When AlMo3 in Fm-3m is calculated with r²SCAN, the C44 is 111.6 GPa, the ν_VRH is 0.363, the longitudinal sound velocity vl (polycrystalline) is 6.123 km s⁻¹, the S-wave velocity of the polycrystalline material is 2.836 km s⁻¹ and the θD from elastic constants is 382.7 K.
We ran PBEsol on LaTiNbO6 in P-31c (remark: doubtful) and found that its hole conductivity effective mass (directional harmonic mean) is 0.929 m_0.
We ran r²SCAN on ThSF2 in Pmmn and found that its S-wave velocity of the polycrystalline material is 2.571 km s⁻¹ and its θD from elastic constants is 338.6 K.
When Nb4C3P in R-3m is calculated with r²SCAN, the formation energy is -0.70 eV per atom.
When PbHgTe2 in P4/mmm is calculated with BEEF-vdW, the density of states within about 0.2 eV of the Fermi energy is 0.562 states/eV per atom.
We ran PBEsol on Sr2FeWO6 in Fm-3m (spins ferromagnetic) (remark: doubtful) and found that its average volume per atom is 11.7 Å3/atom. Measurements on Sr2FeWO6 (P21/c) find a volume of 12.57 Å³/atom (diffraction).
We ran r²SCAN on TiNi4Au in F-43m and found that its lattice parameter a is 6.646 Å, its theoretical density is 10.85 g/cm3, its average nearest-neighbor distance ⟨dNN⟩ is 2.485 Å, its minimum first-shell distance around Ti is 2.756 Å and its largest Ti–ligand distance in the first coordination shell is 2.878 Å.
We ran PBEsol on Lu4Sb2BiAs in R3m (R3m order with 30% unlike pairs) and found that its formation energy is -1.05 eV per atom.
We ran HSE06 on Cu4AgAl5 in P4/mmm (uniaxially strained by +2.4% along [110]) and found that its average volume per atom is 14.2 Å3/atom.
When AlB6P7 in R3 is calculated with HSE06+BSE, the BSE refractive index at 589 nm is 3.287.
We ran PET-MAD-S 1.6 (machine-learned potential) on SrMoO4 in I41/amd and found that its Voigt–Reuss–Hill shear modulus is 23.13 GPa, its Hill-averaged Young's modulus is 62.17 GPa, its C11 is 125.2 GPa, its C12 is 26.59 GPa, its C13 is 36.31 GPa and its C33 is 152.0 GPa. As measured, SrMoO4 (I41/a) has a shear modulus of 33.4 GPa (Hill average from single-crystal elastic constants, ultrasonic pulse) and a Young's modulus of 87 GPa.
We ran r²SCAN on ScTiMn4 in F-43m (parallel (FM) spin order) and found that its density of states within about 0.2 eV of the Fermi energy is 0.564 states/eV per atom, its spin polarisation in the vicinity of the Fermi level is 40.32 % and its maximum spin magnetic moment on a single atom is 1.531 Bohr magnetons.
When C12H10Cl2ZnN2O4 in P-1 (+1.5% uniaxial strain along [100]) is calculated with HSE06+D3, the largest O–ligand distance in the first coordination shell is 1.236 Å and the strain averaged over the two transverse directions is -0.340 %.
When NbRuIrCu in Pmmm is calculated with r²SCAN, the largest Nb–ligand distance in the first coordination shell is 2.802 Å.
When WPd5Te in P4/mmm is calculated with MACE-MPA-0 (machine-learned potential), the average volume per atom is 17.3 Å3/atom.
We ran MACE-MPA-0 (machine-learned potential) on TiS3 in Cmcm (remark: doubtful: it includes the strain energy of another functional's geometry) and found that its formation energy is -0.96 eV per atom.
When L12 TaCo3 (uniaxially strained by -1.5% along [111]) is calculated with vdW-DF2, the density of states within about 0.2 eV of the Fermi energy is 0.905 states/eV per atom and the mean magnitude of the group velocity on the Fermi surface is 2.679 10⁵ m/s.
When BaCu3O4 in Pm-3n is calculated with BEEF-vdW, the power reflection coefficient at 589 nm is 30.73 %, the index of refraction n for 589 nm light is 1.811, the k (589 nm) is 1.599, the index of refraction n for 193 nm light is 1.242 and the k (193 nm) is 0.939.
We ran PBEsol on LaAgTiO4 in P4/nmm (at 6 GPa) and found that its hole conductivity effective mass (directional harmonic mean) is 1.128 m_0.
When SrAgSn in P-62m is calculated with r²SCAN+SOC, the formation energy is -0.46 eV per atom.
We ran PBEsol on Y2Sc2O in P4/mmm and found that its lowest ω_opt(Γ) (< 0 if imaginary) is 128.1 cm⁻¹.
When TlAsP2S6 in P21 is calculated with PET-MAD-S 1.6 (machine-learned potential) (remark: without LO-TO splitting), the maximum zone-center phonon frequency (no LO-TO splitting) is 646 cm⁻¹.
When ordered CdS0.25Se0.75 in Cmmm is calculated with SOGGA, the formation energy is -0.46 eV per atom.
When Mg2Ni10As3P in C2 (biaxially strained by +1.5% in the (010) plane) is calculated with HSE06, the theoretical band gap is 0.00 eV.